First-principles data

[DFT-HSE06] HfCoNiSi3 [R3m] (remark: without LO-TO splitting): highest zone-center phonon frequency = 348 cm-1
[rVV10] rhombohedral ThOHI [R-3m, #166] (remark: without LO-TO splitting): highest zone-center phonon frequency = 1192 cm-1
[PET-OMat-S (machine-learned potential)] rhombohedral Al3MoHf2 [R-3m, #166] (remark: without LO-TO splitting): highest zone-center phonon frequency = 468 cm-1
[DFT-r2SCAN] rhombohedral cadmium(II) selenide [R3m, #160], lattice fixed to that of CdS (remark: without LO-TO splitting): highest zone-center phonon frequency = 234 cm-1
[PET-OMAD-S+D3(BJ) (machine-learned potential)] CO2 [Pa-3], at 4 GPa (remark: without LO-TO splitting): highest zone-center phonon frequency = 2392 cm-1; vs experiment: CO2 (alpha-CO2 (cubic), Pa-3): highest zone-centre phonon = 2344 cm⁻¹ (film, 65 K, infrared transmission spectroscopy)
[r2SCAN+rVV10] GeAs2STe3 [R3m] (remark: without LO-TO splitting): highest zone-center phonon frequency = 234 cm-1
[PET-OMAD-S (machine-learned potential)] SrGeNb2O8 [C2/m], -3% biaxial strain in the (001) plane (remark: without LO-TO splitting): highest zone-center phonon frequency = 894 cm-1
[DFT (LDA)] tetragonal Al3Co2Mo [P4/mmm, #123] (remark: without LO-TO splitting): highest zone-center phonon frequency = 410 cm-1
[DFT-HSE06] SrPdH4 [Immm], +3% shear strain between [001] and [100] (remark: without LO-TO splitting): highest zone-center phonon frequency = 1968 cm-1
[GFN1-xTB (tight binding)] 3R-niobium(IV) sulfide, [11-20], [1-100] shear strain component = +2.25% (remark: without LO-TO splitting): highest zone-center phonon frequency = 344 cm-1; vs experiment: unstrained NbS2 (3-layer polytype, R3m): highest zone-centre phonon = 450 cm⁻¹ (Raman spectroscopy)
[DFT-r2SCAN] CuAu-ordered copper aluminium disulphide (remark: without LO-TO splitting): highest zone-center phonon frequency = 458 cm-1; vs experiment: CuAlS2 (I-42d): highest zone-centre phonon = 446 cm⁻¹ (single crystal, 300 K, Raman scattering)
[DFT-HSE06] monoclinic ScInGe2O7 [C2, #5] (remark: without LO-TO splitting): highest zone-center phonon frequency = 1017 cm-1
[SG4] cubic InPtSi [F-43m, #216] (remark: without LO-TO splitting): highest zone-center phonon frequency = 196 cm-1
[DFT-PBEsol] NaAg2InCl6 [R3], -4.5% biaxial strain in the (0001) plane (remark: without LO-TO splitting): highest zone-center phonon frequency = 269 cm-1
[DFT-HSE06] tetragonal Mo2V5 [I4/mmm, #139] (remark: without LO-TO splitting): highest zone-center phonon frequency = 308 cm-1
[MACE-MPA-0 (machine-learned potential)] tetragonal GaPt2Sc3 [P4/mmm, #123] (remark: without LO-TO splitting): highest zone-center phonon frequency = 220 cm-1
[DFT-PBEsol] tetragonal Ag4NaBr5 [I4/mmm, #139], +0.8% equibiaxial strain in (001) (remark: without LO-TO splitting): highest zone-center phonon frequency = 171 cm-1
[DFT-HSE06] cubic RhPd3 [Pm-3m, #221], lattice fixed to that of Pd3Ag (remark: without LO-TO splitting): highest zone-center phonon frequency = 197 cm-1
[DFT-PBEsol] tetragonal ZnHg4S5 [I-4m2, #119], uniaxial strain ε = +1% along [100] (remark: without LO-TO splitting): highest zone-center phonon frequency = 279 cm-1
[PET-OMat-S (machine-learned potential)] Fe2Pt [Fd-3m] (remark: without LO-TO splitting): highest zone-center phonon frequency = 359 cm-1
[PET-MAD-S 1.6 (machine-learned potential)] MgYIr4 [F-43m] (remark: without LO-TO splitting): highest zone-center phonon frequency = 247 cm-1
[DFT-r2SCAN] monoclinic SnZnKRb [P2_1/m, #11], +3.6% equibiaxial strain in (001) (remark: without LO-TO splitting): highest zone-center phonon frequency = 235 cm-1
[DFT-PBEsol] monoclinic BiMg3ClI2 [Pm, #6] (remark: without LO-TO splitting): highest zone-center phonon frequency = 287 cm-1
[DFT-PBEsol] Hf4N [Pm-3m] (remark: without LO-TO splitting): highest zone-center phonon frequency = 510 cm-1
[PBEsol+D3(BJ)] trigonal Al2Ca2Se5 [P-3m1, #164] (remark: without LO-TO splitting): highest zone-center phonon frequency = 474 cm-1
[DFT-PBEsol] tetragonal ScLuSi [I4/mmm, #139] (remark: without LO-TO splitting): highest zone-center phonon frequency = 295 cm-1
[DFT (LDA)] rhombohedral Zn3HgTe4 [R3m, #160] (remark: without LO-TO splitting): highest zone-center phonon frequency = 200 cm-1
[DFT-HSE06] tetragonal dinickel boride [I4/mcm, #140], uniaxially strained by +2.4% along [001], zero transverse strain (remark: without LO-TO splitting): highest zone-center phonon frequency = 438 cm-1
[DFT-r2SCAN] triclinic WSc5YO12 [P1, #1], -1% equibiaxial strain in (001) (remark: without LO-TO splitting): highest zone-center phonon frequency = 842 cm-1
[DFT-PBEsol] monoclinic Ga4SiO8 [C2/m, #12], +1.5% equibiaxial strain in (001) (remark: without LO-TO splitting): highest zone-center phonon frequency = 839 cm-1
[DFT-r2SCAN] Cs2SrPbBi2 [P-4m2] (remark: without LO-TO splitting): highest zone-center phonon frequency = 124 cm-1
[HSE06+D3(BJ)] monoclinic GaIn3Se3S [Cm, #8] (remark: without LO-TO splitting): highest zone-center phonon frequency = 298 cm-1